Calculations on Pt5Ir in #12 (at 16 GPa) with MACE-MPA-0 (machine-learned potential) yield a volume of 14.6 Å³ per atom. Calculations on Heusler-type Mn3Si (-0.5% biaxial strain in the (001) plane) with GGA-PBEsol (remark: doubtful) yield a volume of 10.7 Å³ per atom. In the lab, unstrained Mn3Si (Fm-3m) shows a volume of 11.67 Å³/atom (diffraction). Calculations on HCdOF in Pmn21 with SevenNet-0 (machine-learned potential) yield a volume of 12.1 Å³ per atom. Calculations on Cr2AuN in Pmmn with GGA-PBEsol (remark: not the ground state; doubtful) yield a volume of 11.2 Å³ per atom. With LDA, we obtain for Li4HF3 in #221 (-1.5% uniaxial strain along [111]) a volume of 7.6 Å³ per atom. With r²SCAN, we obtain for In3ScS6 in #146 a volume of 22.1 Å³ per atom. With HSE12s, we obtain for Ir6AgNi in #123 (remark: doubtful: the run may have ended in a false, metastable or unconverged electronic or spin state) a volume of 14.1 Å³ per atom. Calculations on CdHg3S3Se in Amm2 with Stillinger-Weber (force field) yield a volume of 25.7 Å³ per atom.